Calculated properties

r²SCAN gives Pb3MgSe4 (P4/mmm, #123) (remark: without LO-TO splitting) an ω_max(Γ) of 224 cm⁻¹.
PBEsol predicts that CaMg3P2N6 (P1) (remark: without LO-TO splitting) has an ω_max(Γ) of 999 cm⁻¹.
When InS (Pnnm) is measured, the highest zone-centre phonon is 317.6 cm⁻¹ (single crystal, 300 K, Raman scattering). PBEsol predicts that InS (I4/mmm, #139) (remark: without LO-TO splitting) has an ω_max(Γ) of 270 cm⁻¹.
HSE06 gives LiNi2Sb (Fm-3m, #225) (remark: without LO-TO splitting) an ω_max(Γ) of 401 cm⁻¹.
HISS+SOC predicts that Fr4ZnP2 (R-3m, #166) (remark: without LO-TO splitting) has an ω_max(Γ) of 414 cm⁻¹.
GFN1-xTB (tight binding) predicts that ZrPt2SSe5 (P3m1, #156) (+1.5% uniaxial strain along [0001]) (remark: doubtful: it relaxed to a cell whose proportions differ from the given one's by over 8%; without LO-TO splitting) has an ω_max(Γ) of 262 cm⁻¹.
r²SCAN predicts that In2BNAs2 (Cm, #8) (remark: without LO-TO splitting) has an ω_max(Γ) of 956 cm⁻¹.
SevenNet-0 (machine-learned potential) gives TiTaW6 (Amm2, #38) (remark: without LO-TO splitting) an ω_max(Γ) of 212 cm⁻¹.
Measurements on TeO2 (P43212) find a highest zone-centre phonon of 786 cm⁻¹ (single crystal, 85 K, Raman scattering). N12 predicts that gamma-TeO2 (remark: without LO-TO splitting) has an ω_max(Γ) of 805 cm⁻¹.
PET-MAD-S 1.6 (machine-learned potential) gives B7P2As3Sb2 (R3m, #160) (+2.4% biaxial strain in the (11-20) plane) (remark: without LO-TO splitting) an ω_max(Γ) of 755 cm⁻¹.
PBEsol predicts that Ta2ZnGa3 (R-3m, #166) (remark: without LO-TO splitting) has an ω_max(Γ) of 347 cm⁻¹.
SevenNet-l3i5 (machine-learned potential) predicts that Re2CoGa (F-43m, #216) (on the lattice of Mn2CoGa) (remark: without LO-TO splitting) has an ω_max(Γ) of 228 cm⁻¹.
r²SCAN predicts that Rb2KInBr4 (P2/m, #10) (remark: without LO-TO splitting) has an ω_max(Γ) of 119 cm⁻¹.
r²SCAN gives Ru2CuPtO8 (Immm, #71) (-0.5% biaxial strain in the (100) plane) (remark: without LO-TO splitting) an ω_max(Γ) of 744 cm⁻¹.
r²SCAN gives NbNi2Cu (P4/mmm) (on the lattice of NbIr2Cu) (remark: without LO-TO splitting) an ω_max(Γ) of 161 cm⁻¹.
GFN1-xTB (tight binding) predicts that TiB3N4 (Pm, #6) (remark: without LO-TO splitting) has an ω_max(Γ) of 1114 cm⁻¹.